When chalcopyrite AgGaS2 (space group I-42d) is calculated with PBEsol, the calculated Eg^dir is 0.928 eV. In the lab, it shows a band gap of 2.69 eV (chalcopyrite, 300 K, direct).

When a (010) slab of ordered Ga0.5Al0.5Sb (space group Cm) (11.0 Å thick layer) is calculated with PBE, the calculated Eg^dir is 0.690 eV.

When a two-dimensional (2D) nanosheet of ordered Hf0.75Zr0.25Se2 (space group C2/m) (2 ML) is calculated with PBE0@PBE, the calculated Eg^dir is 2.006 eV.

We ran PBE+D3 on a (100) slab of ordered Cd0.2Zn0.8S0.2Se0.8 (space group Imm2) (6.1 Å thick layer) and found that its calculated Eg^dir is 2.103 eV.

We ran HSE06@PBE on a (110) slab of Li2GeO3 (space group Cmc21) (9.5 Å thick layer) and found that its calculated Eg^dir is 5.291 eV. As measured, bulk Li2GeO3 (Cmc21) has an optical gap of 6.0 eV.

When 3C-GaP is calculated with PBE+D4, the calculated Eg^dir is 1.844 eV. As measured, it has a smallest direct gap of 2.78 eV (298 K, at zone centre).

When AlBCO (space group P3m1) is calculated with HSE06, the calculated Eg^dir is 3.009 eV.

When a (100) slab of Al3PAs2 (space group I-4m2) (7.9 Å thick layer) is calculated with HSE06@PBE, the calculated Eg^dir is 2.363 eV.

When a (11-20) slab of BeZnS2 (space group R3m) (3.6 Å thick layer) is calculated with GLLB-SC, the calculated Eg^dir is 6.255 eV.

When the (111) surface of Li2O (space group Fm-3m) (7.9 Å film) is calculated with PBE+D3(BJ), the calculated Eg^dir is 2.866 eV.

We ran LDA on Hg2Zn3S4Se (space group Imm2) and found that its calculated Eg^dir is 0.417 eV.

We ran WC on a (001) slab of Sc2AlN3 (space group Immm) (18.3 Å thick layer) and found that its calculated Eg^dir is 0.688 eV.